Computed values

moganite (SiO2), -1.5% (100) biaxial strain by GGA-PBEsol → volume per atom 12.6 A^3/atom [experimental value: unstrained SiO2 (C2/c): volume 12.67 Å³/atom (298 K, diffraction)]
Ba2ScTaO6 (P4/mmm) by GGA-PBEsol (remark: doubtful) → harmonic mean of the directional hole effective masses 0.718 m₀
HfNbRh6 (P4/mmm) by PET-OMat-S (machine-learned potential) → Hill-averaged shear modulus GH 129.5 GPa, isotropic Young's modulus in the Voigt–Reuss–Hill (VRH) scheme 327.0 GPa, single-crystal elastic constant C11 422.1 GPa, single-crystal elastic constant C12 94.59 GPa, single-crystal elastic constant C13 168.1 GPa, single-crystal elastic constant C33 354.8 GPa
HfZrO (P3m1) by GGA-PBEsol → single-crystal elastic constant C13 122.5 GPa, single-crystal elastic constant C33 310.3 GPa, single-crystal elastic constant C44 104.2 GPa, Hill-averaged Poisson ratio 0.270, polycrystalline P-wave velocity 5.529 km s⁻¹, transverse wave speed cT in a polycrystalline solid 3.106 km s⁻¹
Sr2MgZn (P4/mmm), +3.38% shear, axes [100] and [001] by PBEsol+SOC → lowest optical-branch frequency at the BZ center (negative for an imaginary mode) 78.67 cm-1
BaLu2O4 (Cmcm) by PET-MAD-S 1.6 (machine-learned potential) → volume per atom 14.9 A^3/atom
BeGa2SiN4 (I-42m) by r²SCAN (remark: doubtful: two programs disagree under PBEsol) → lattice thermal conductivity κL along c at 300 K 80.36 W/(m·K)
GaAlB2N4 (Pm), -3% (010) biaxial strain by HSE → theoretical E_gap 5.50 eV
BaSr5Si2O10 (Fmm2), -3.6% (001) biaxial strain by GW (G0W0@r2SCAN) → theoretical E_gap 5.72 eV
Ba3Mg3Sb2AsH3 (R3) by LAK → formation energy -0.85 eV per atom
La2AgAu (Amm2) by GGA-PBEsol → lowest optical-branch frequency at the BZ center (negative for an imaginary mode) 66.94 cm-1, mean free path le of conduction electrons at 300 K 4.784 nm
Ti6GaC (R-3) by r²SCAN → volume per atom 15.5 A^3/atom
LaYSc2Sb2 (Imma) by SevenNet-l3i5 (machine-learned potential) → volume per atom 27.4 A^3/atom
HfPd2Sn (Fm-3m), lattice fixed to that of LiPd2Sn by PET-OMat-S (machine-learned potential) (remark: without LO-TO splitting) → highest Γ-point phonon frequency 181 cm-1
Sc2ZrGaN (P4/mmm) by r²SCAN → formation energy -1.21 eV per atom
Hf4Zr (I4/m) by r²SCAN → ρλ along the c-axis 9.887 10⁻¹⁶ Ω m²
SnTiSe2Te2 (P2/m) by r2SCAN+rVV10 → volume per atom 27.6 A^3/atom
Hg2Mg2Se3Te (P-4m2) by HSE → theoretical E_gap 0.99 eV
NaAlO2 (P63/mmc) by GGA-PBEsol → volume per atom 11.2 A^3/atom
In3AlN4 (P-43m) by r²SCAN → formation energy -0.43 eV per atom
Mo4PdSi5 (P4/mmm) by PET-MAD-S 1.6 (machine-learned potential) (remark: without LO-TO splitting) → highest Γ-point phonon frequency 304 cm-1
InAsSnS (R3m) by AM05 (remark: doubtful: it includes the strain energy of another functional's geometry) → formation energy -0.18 eV per atom
Li4Pd4Ge (I4/mmm) by PET-OMat-S (machine-learned potential) → volume per atom 14.1 A^3/atom
RbLaS2 (R3m) by r2SCANh → theoretical smallest valence-to-conduction band gap at the same k-point 3.932 eV